Computed values

GGA-PBEsol predicts that substitutional Sb on the Pt site (Sb_Pt) (6-fold site) in Pt3Se4 in I4_1/amd (site fraction 1/12) has a density of states within about 0.4 eV of the Fermi level of 0.388 states/eV per atom.

BEEF-vdW predicts that CdP2 in Pna21 has a theoretical widest gap near the Fermi level of 1.503 eV and a theoretical gap between filled and empty levels of 1.503 eV. As measured, CdP2 (P43212) has a band gap of 2.06 eV (single crystal, 300 K).

r²SCAN gives Nb4NiPt in P4mm a volume of 16.4 Å³ per atom.

GGA-PBEsol gives a neutral Ge vacancy (V_Ge) (next to 1 Ge and 3 Si) in SnGe4Si9 in R3m (pure-element reservoirs, 42-atom supercell) a defect formation energy of 2.24 eV.

r²SCAN+D3(BJ)-ATM predicts that a neutral Mg vacancy (site 1 of 3) in Mg3CdZn2Se6 in Cm (36-atom cell) (remark: doubtful: the moment doesn't fit the electron count, so bands are partly filled on this k-mesh) has a net spin moment of the cell of 1.748 μB and a largest spin moment on one atom of 0.251 μB.

GGA-PBEsol gives Cs3RbPb4Br12 in Im-3m (remark: doubtful: the cell and its end members may not have kept one structure) an energy of mixing from CsPbBr3 and RbPbBr3 in the Pm-3m structure of -0.029 meV/atom.

r²SCAN gives substitutional As on the P site (As_P) in Pd2SnP in Pnma (site fraction 1/8) a substitution energy of 0.05 eV.

HSE06 predicts that a (100)-oriented InAlSe2 surface in P-1 (t_film = 9.9 Å) has an electron affinity of 3.48 eV.

r²SCAN-L predicts that a freestanding sheet of ZrSn4S2Se8 in Cm (1-layer slab) has an ionization potential of 6.03 eV.

DD-RSH-CAM+SOC gives AsOF in P21 a theoretical widest gap near the Fermi level of 6.751 eV and a theoretical gap between filled and empty levels of 6.751 eV.

r²SCAN+rVV10 predicts that a (100)-oriented Ti4Fe surface in I4/m (t_film = 3.5 Å) has a surface energy of 2.51 J/m².

HISS predicts that BaCu2Si in C2/m has a volume of 21.6 Å³ per atom.